Simulation summary

compound, symmetry, case, functional, calculated band gap E_g [eV], expt.
(100) RhCo₂Pt surface, "I4̄m2, No. 119", thickness t = 7.4 Å, r2SCAN+rVV10, 0.00, -
(110) Nb₃W₄Mo surface, "P4mm, No. 99", thickness t = 6.7 Å, HSEsol, 0.00, -
AgNbSe3, Cmcm, "(100) surface, 6.9 Å film", HSE, 0.90, -
FePt2Ni8, -, "(100) film, about 12 Å thick (on the ordered crystal's own axes), with Mn for the outermost Pt", AM05, 0.00, -
(001) RuRh₅Al₆ surface, "Immm, No. 71", thickness t = 18.9 Å, optB88-vdW, 0.00, -
(100) NbMo₂Al₈ surface, "C2/m, No. 12", thickness t = 4.5 Å, HSE12s, 0.00, -
Ni₄Au₂CuAg₂, "C2/m, No. 12", -, HISS, 0.00, -
YCuSi, P63/mmc, "(11-20) surface, 10.2 Å film", HSE, 0.00, -
Hf₅ScRu₄Ga₂, "I4/mmm, No. 139", -, r²SCAN, 0.00, -
AgCuS, Pnma, "(100) surface, 4.0 Å film", GGA-PBEsol, 0.21, "bulk AgCuS (room-temperature orthorhombic (beta), Cmc21): band gap = 1.25 eV (powder, 300 K, diffuse reflectance)"
(010) Y₂Zr₂O₇ surface, "C2/m, No. 12", thickness t = 9.4 Å, r2SCAN+D3(BJ)-ATM, 4.25, -
NiAuSn₆, "C2/m, No. 12", -, HSEsol, 0.00, -
Rb₂KCu₃P₂, "R3̄m, No. 166", -, HSE, 2.13, -
(112̄0) InAl₂B₂As₅ surface, "R3m, No. 160", thickness t = 3.8 Å, HISS, 2.31, -
(010) In₂SnTeO₈ surface, "Cmmm, No. 65", thickness t = 7.0 Å, r²SCAN, 1.92, -
Ta2Nb2Ir, Fmmm, -, PBEsol+DMFT, 0.00, -
(112̄0) InGa₄PAs₄ surface, "R3m, No. 160", thickness t = 4.0 Å, HSE, 2.29, -
(001) NbIrB₃ surface, "Cmcm, No. 63", thickness t = 6.3 Å, r²SCAN, 0.00, -
(112̄0) ScHf₃C₂S₂ surface, "P3m1, No. 156", thickness t = 8.4 Å, HSEsol, 0.00, -
Nb2W2Mo, Fmm2, "(110) surface, 5.2 Å film", HISS, 0.00, -
(100) ordered FrBr₀.₈I₀.₂ surface, "Immm, No. 71", thickness t = 10.5 Å, r2SCAN+D3(BJ), 3.85, -
Cu₂AlBSe₄, "I4̄, No. 82", -, HISS+SOC, 3.02, -
(100) ScZrTiAl surface, "P4/nmm, No. 129", thickness t = 6.2 Å, HSE, 0.00, -
Pt₄Au₅, "I4/mmm, No. 139", -, HSE, 0.00, -